First-principles data

DFT (PBEsol) run on Mg₂Zn₄S₅Se [Pmm2] (remark: doubtful: the gap is so narrow that the bands may be crossed or inverted) finished: calculated minimum direct band gap = 0.257 eV
HSE06+D3 run on LaHAt₂ [P6₃/mmc] finished: calculated minimum direct band gap = 3.674 eV
DFT (PBEsol) run on MgIr₂Sn₂ [P-3m1] finished: electrical resistivity at 300 K = 15.0 μΩ cm
PET-MAD-S 1.6 (machine-learned potential) run on W2N [P63/mmc] finished: lowest optical-branch frequency at the BZ center (negative for an imaginary mode) = 89.23 cm⁻¹
SG4 run on Hf4RhZn [P4/mmm] finished: E_f = -0.41 eV/atom
DFT (r2SCAN) run on TiTaZnC [R3m] finished: mean atomic volume = 14.0 Å^3/atom
DFT (r2SCAN) run on GaBP2 [P3m1], +2.4% biaxial strain in the (10-10) plane finished: c-axis length = 6.062 Å, calculated density = 3.611 g/cm3, mean NN distance = 2.100 Å, minimum first-shell coordination distance d_min of P = 2.013 Å, distance from P to its farthest first-shell neighbor = 2.399 Å, ε⊥ (normal to the (10-10) plane) = -0.886 %
MS-PBEl run on CsRbHCl [R3m], +0.8% isotropic strain within the (0001) plane finished: E_strained − E_unstrained = 0.207 meV atom⁻¹, avg. in-plane stress (+ = tension) = 0.138 GPa
DFT (r2SCAN) run on Ba₂CaSnSe₄ [P2/m] (remark: doubtful) finished: harmonic mean of the directional hole effective masses = 0.580 m_e
DFT (PBEsol) run on AlN [Fm-3m], -2% biaxial strain in the (110) plane finished: E_strained − E_unstrained = 14.94 meV atom⁻¹, avg. in-plane stress (+ = tension) = -14.76 GPa
PET-OMat-S+D3(BJ) (machine-learned potential) run on trirutile-type magnesium ditantalate, -1.5% isotropic strain within the (001) plane finished: mean atomic volume = 11.3 Å^3/atom [lab value: unstrained MgTa2O6 (P42/mnm): volume = 11.38 Å³/atom (diffraction)]
PET-OMAD-S+D3(BJ) (machine-learned potential) run on 2H-tungsten(IV) selenide [P6₃/mmc], under +1.5% shear between [11-20] and [0001] finished: E_strained − E_unstrained = 0.367 meV atom⁻¹, stress in shear = 0.411 GPa